Simulation summary

With PBEsol+DMFT, we obtain for Au$_{4}$Rh$_{4}$Pt (I4/mmm, tetragonal) a largest screened d-shell local moment in the paramagnetic phase of 0.338 μB, a maximum instantaneous local moment of a d shell of 1.298 μB and a quasiparticle mass enhancement 1/Z of 1.342.
With rev-vdW-DF2, we obtain for Ga$_{2}$Rh$_{3}$Sr (P6/mmm, hexagonal) a theoretical E$_{g}$ of 0.00 eV.
Calculations on ZrTe$_{2}$ (zirconium ditelluride) (R-3m, rhombohedral) (uniaxial strain ∥ [11-20]: +2.4%) with rVV10 yield a mean atomic volume of 32.8 A^3/atom.
With HSE06, we obtain for ordered In$_{0.75}$Al$_{0.25}$As$_{0.75}$Sb$_{0.25}$ (Pm, monoclinic) a mean atomic volume of 28.6 A^3/atom.
Experimentally, HfN (Fm-3m) has a volume of 11.53 Å³/atom (diffraction). With PET-OMAD-S (machine-learned potential), we obtain for rock-salt hafnium nitride a mean atomic volume of 11.4 A^3/atom.
Calculations on W$_{2}$ZrSi$_{6}$ (C222, orthorhombic) with PET-MAD-S 1.6 (machine-learned potential) yield a formation energy per atom of -0.28 eV atom⁻¹.
Calculations on ordered Rb$_{0.5}$K$_{2.5}$P (P3m1, trigonal) (under biaxial strain of -1.5% in the (0001) plane) with LDA yield a mean atomic volume of 31.9 A^3/atom.
Calculations on Ta2AlC MAX phase (P63/mmc) (-3% biaxial strain in the (11-20) plane) with LAK yield a density of electronic states g(E) within roughly 0.2 eV on either side of the Fermi level of 0.263 states/eV per atom.
Calculations on GaAg$_{3}$Mg$_{4}$ (P4/mmm, tetragonal) with SevenNet-l3i5 (machine-learned potential) yield a C$_{44}$ of 20.87 GPa and an isotropic Poisson ratio (VRH) of 0.403.
Calculations on OsNaCsO$_{4}$ (I-4, tetragonal) with r²SCAN+D3(BJ) yield an ε$_{s}$ of 4.4.
With r2SCAN, we obtain for ordered Na$_{0.5}$K$_{0.5}$Br (Fm-3m, cubic) (remark: without LO-TO splitting) a maximum zone-center phonon frequency (no LO-TO splitting) of 127 cm-1.
With HSE06, we obtain for PbHg$_{3}$S$_{4}$ (P-43m, cubic) a mean atomic volume of 28.2 A^3/atom.
Calculations on ordered Cd$_{0.75}$Hg$_{0.25}$S$_{0.25}$Se$_{0.75}$ (Pm, monoclinic) with r2SCAN yield a mean separation ⟨d⟩ between cadmium and its 4 closest neighbors of 2.633 Å and a mean separation ⟨d⟩ between mercury and its 4 closest neighbors of 2.640 Å.
With SCAN, we obtain for RbHS (rubidium hydrosulfide) (I4mm, tetragonal) (with the lattice vectors of CsHS) a theoretical lowest direct bandgap of 3.114 eV.
With r²SCAN+rVV10, we obtain for GaV (Cmcm, orthorhombic) (with the lattice vectors of TaGa) a density of electronic states g(E) within roughly 0.2 eV on either side of the Fermi level of 0.470 states/eV per atom and a mean Fermi speed of 2.407 10⁵ m/s.
Calculations on AuPdTi$_{2}$ (Fm-3m, cubic) with LDA (VWN) yield a theoretical E$_{g}$ of 0.00 eV.
Calculations on CuNiMg$_{2}$ (Fm-3m, cubic) with vdW-DF-C09 yield a mean atomic volume of 14.4 A^3/atom.
With r2SCAN, we obtain for Fe$_{2}$Y$_{2}$CSi$_{2}$ (C2/m, monoclinic) (3 GPa) (remark: without LO-TO splitting) a maximum zone-center phonon frequency (no LO-TO splitting) of 873 cm-1.
With HSE06, we obtain for Bi$_{2}$Mg$_{2}$Ca (P-3m1, trigonal) (1 GPa) a theoretical lowest direct bandgap of 1.178 eV.
With PBEsol, we obtain for MgB2SiO6 (R-3) a conduction-band effective mass of 1.31 m_e.
With DD-r²SCANH, we obtain for AtBr$_{3}$ (Cmc2$_{1}$, orthorhombic) (with the lattice vectors of AtCl$_{3}$) a theoretical lowest direct bandgap of 1.569 eV.
With HSE06, we obtain for ordered Cd$_{0.2}$Zn$_{0.8}$Se$_{0.8}$Te$_{0.2}$ (R3m, rhombohedral) (+1.6% biaxial strain parallel to (11-20), zero out-of-plane strain) a theoretical lowest direct bandgap of 0.525 eV, an E$_{strained}$ − E$_{unstrained}$ of 5.166 meV/atom and a ⟨σ$_{∥}$⟩ (tension positive) of 1.972 GPa.
Calculations on ZnMgCdTe$_{3}$ (Cc, monoclinic) with PBEsol yield a polycrystalline longitudinal elastic wave velocity v$_{l}$ of 3.503 km/s, a polycrystalline transverse sound velocity of 1.745 km/s and a Debye temperature from elastic constants of 184.2 K.
Calculations on Rb6Au2IBr3 (C2) with r2SCAN yield a mean bond length between the Rb site and its 6 nearest neighbours of 3.513 Å.